Computed values

PET-OMat-S (machine-learned potential) run on HfNb2CN2 (I4mm) finished: V/N = 11.5 Å³/atom
DFT-PBEsol run on Hg2SeTe (P3m1, no. 156) finished: V/N = 31.8 Å³/atom
PET-MAD-S 1.6+D3(BJ) (machine-learned potential) run on ZrPtSi (P-62m) finished: V/N = 16.2 Å³/atom; vs experimental value: ZrPtSi (Pnma): volume 16.17 Å³/atom (295 K, diffraction)
DFT-HSE06 run on SrCa2Te3 (Immm, no. 71) finished: V/N = 34.1 Å³/atom
MACE-MPA-0 (machine-learned potential) run on Hg2Zn4S2Te3Se (Cm, no. 8) finished: V/N = 27.8 Å³/atom
PET-OMat-S (machine-learned potential) run on Ta2MoAl8Ni (P3m1, no. 156) finished: V/N = 15.2 Å³/atom
vdW-DF2 run on NbPtPd4 (Cmmm, no. 65) finished: V/N = 17.2 Å³/atom
DFT-PBEsol run on Mo3Rh (Pm-3n, no. 223) finished: V/N = 15.0 Å³/atom
HSEsol run on Pd3PtCd2 (P4/mmm) finished: V/N = 15.7 Å³/atom
MACE-MPA-0 (machine-learned potential) run on Na2CN2 (C2/m, no. 12) finished: V/N = 13.9 Å³/atom
DFT-PBEsol run on W2GeSi3 (P2_1/m, no. 11) finished: V/N = 13.7 Å³/atom
vdW-DF-cx run on Sn2HgBi2 (P4/mbm) finished: V/N = 30.0 Å³/atom
DFT-r2SCAN run on ZrTa4C5 (I4/mmm) finished: V/N = 11.4 Å³/atom
DFT-r2SCAN run on Ni2B (I4/mmm, no. 139) finished: V/N = 9.3 Å³/atom; vs experimental value: Ni2B (I4/mcm): volume 8.82 Å³/atom (diffraction)
OFR2 run on RbSnCl3 (P2_1/m, no. 11) finished: V/N = 31.0 Å³/atom
DFT-r2SCAN run on Ca2AuO2Cl (R-3m, no. 166) finished: V/N = 18.9 Å³/atom
DFT-r2SCAN run on Ba3Os2RuRh3P6 (F222) finished: V/N = 20.0 Å³/atom
DFT-HSE06 run on RbNaZnS2 (C2/c, no. 15) finished: V/N = 25.8 Å³/atom
DFT-HSE06 run on FrCs2NbO4 (I-42m, no. 121) finished: V/N = 26.7 Å³/atom
DFT-HSE06 run on Zn2PAt (I-42d, no. 122) finished: V/N = 27.1 Å³/atom
DFT-r2SCAN run on KTaO3 (Amm2, no. 38) finished: V/N = 12.8 Å³/atom; vs experimental value: KTaO3 (Pm-3m): volume 12.69 Å³/atom (298 K, diffraction)
DFT-PBEsol run on MgSc2Zn (P4mm, no. 99) finished: V/N = 20.5 Å³/atom
DFT-PBEsol run on Y3TaO7 (C222_1, no. 20) finished: V/N = 13.1 Å³/atom; vs experimental value: volume 13.17 Å³/atom (diffraction)
MACE-MPA-0 (machine-learned potential) run on BaGdO3 (R-3c) finished: V/N = 17.1 Å³/atom
rVV10 run on SbP (P-1) finished: V/N = 26.8 Å³/atom
PET-MAD-S 1.6 (machine-learned potential) run on TiSi2-type TiGe2 finished: V/N = 15.9 Å³/atom; vs experimental value: volume 15.97 Å³/atom (diffraction)
DFT-PBEsol run on Zn2Cd2SSe2Te (Amm2, no. 38) finished: V/N = 25.6 Å³/atom
DFT-HSE06 run on K4Li2AsSb (Amm2, no. 38) finished: V/N = 33.1 Å³/atom
PET-MAD-S 1.6+D3(BJ) (machine-learned potential) run on Na4TlI5 (Immm, no. 71) finished: V/N = 34.3 Å³/atom
revTPSS run on Nb4Co4SiGe3 (P-43m) finished: V/N = 14.8 Å³/atom
DFT-PBEsol run on ZrMnZn2Cu2 (Imm2, no. 44) finished: V/N = 14.0 Å³/atom
MACE-MPA-0 (machine-learned potential) run on TaAg2Cu (P4/mmm, no. 123) finished: V/N = 16.2 Å³/atom